crystal; symmetry; system; theory; result; experiment
Mn2FeGa3; #123; -; r²SCAN; "unit-cell edge length a 2.679 Å; unit cell dimension c 22.45 Å; ρ_calc 7.725 g/cm^3; nearest-neighbor distance averaged over all atoms 2.657 Å"; -
Hg4ZnSeTe4; #119; +1% biaxial strain parallel to (001); r²SCAN; "unit-cell edge length a 4.574 Å; unit cell dimension c 31.63 Å; ρ_calc 7.311 g/cm^3; nearest-neighbor distance averaged over all atoms 2.755 Å; shortest center-to-vertex distance in the Te coordination polyhedron 2.689 Å; longest Te–X distance (X = first-shell neighbor) 2.843 Å"; -
V2W5; #12; -; r²SCAN; "unit-cell edge length a 9.858 Å; b 3.118 Å; unit cell dimension c 6.968 Å; ρ_calc 15.99 g/cm^3; nearest-neighbor distance averaged over all atoms 2.688 Å; angle between the a and c axes of the conventional cell 98.08 °"; -
Hf5ZrSn2Ge; #38; uniaxial strain ∥ [010]: -2.4%; r²SCAN; "unit-cell edge length a 3.845 Å; b 12.85 Å; unit cell dimension c 7.663 Å; ρ_calc 11.35 g/cm^3; nearest-neighbor distance averaged over all atoms 2.819 Å; shortest center-to-vertex distance in the Zr coordination polyhedron 2.687 Å"; -
Pb3MgHg2Te6; #65; -; r²SCAN; "unit-cell edge length a 6.373 Å; b 18.61 Å; unit cell dimension c 6.373 Å; ρ_calc 7.963 g/cm^3; nearest-neighbor distance averaged over all atoms 3.043 Å; shortest center-to-vertex distance in the Te coordination polyhedron 2.887 Å"; -
V5MnSi2; #115; -; r²SCAN; "unit-cell edge length a 4.614 Å; unit cell dimension c 4.635 Å; ρ_calc 6.157 g/cm^3; nearest-neighbor distance averaged over all atoms 2.374 Å; shortest center-to-vertex distance in the Mn coordination polyhedron 2.317 Å; longest Mn–X distance (X = first-shell neighbor) 2.828 Å"; -
arsenopyrite-type iridium pernitride; -; -; r²SCAN; "unit-cell edge length a 4.854 Å; b 4.914 Å; unit cell dimension c 4.894 Å; ρ_calc 13.17 g/cm^3; nearest-neighbor distance averaged over all atoms 1.631 Å; angle between the a and c axes of the conventional cell 108.0 °"; -
PdSn4; Ccce; -; r²SCAN; "unit-cell edge length a 6.483 Å; b 11.67 Å; unit cell dimension c 6.398 Å; ρ_calc 7.978 g/cm^3; nearest-neighbor distance averaged over all atoms 2.800 Å; shortest center-to-vertex distance in the Sn coordination polyhedron 2.800 Å"; a = 6.441 Å (298 K, Bond X-ray diffractometry, on the paper's own axes)
MgZn4Se4Te; #44; -2.4% biaxial strain parallel to (001); r²SCAN; "unit-cell edge length a 4.013 Å; b 4.014 Å; unit cell dimension c 29.82 Å; ρ_calc 5.042 g/cm^3; nearest-neighbor distance averaged over all atoms 2.479 Å; shortest center-to-vertex distance in the Zn coordination polyhedron 2.454 Å"; -
Hf2Ni2SiGe3; #38; -; r²SCAN; "unit-cell edge length a 3.964 Å; b 3.656 Å; unit cell dimension c 16.94 Å; ρ_calc 9.743 g/cm^3; nearest-neighbor distance averaged over all atoms 2.390 Å"; -
Sr2Ti2O5; #47; -; GGA-PBEsol; "unit-cell edge length a 3.817 Å; b 3.930 Å; unit cell dimension c 7.840 Å; ρ_calc 4.955 g/cm^3; nearest-neighbor distance averaged over all atoms 2.094 Å"; -
sodium aurate; #63; uniaxial strain ∥ [010]: +1%; GGA-PBEsol; "unit-cell edge length a 3.580 Å; b 11.34 Å; unit cell dimension c 5.876 Å; ρ_calc 7.018 g/cm^3; nearest-neighbor distance averaged over all atoms 2.101 Å; shortest center-to-vertex distance in the Au coordination polyhedron 2.002 Å"; -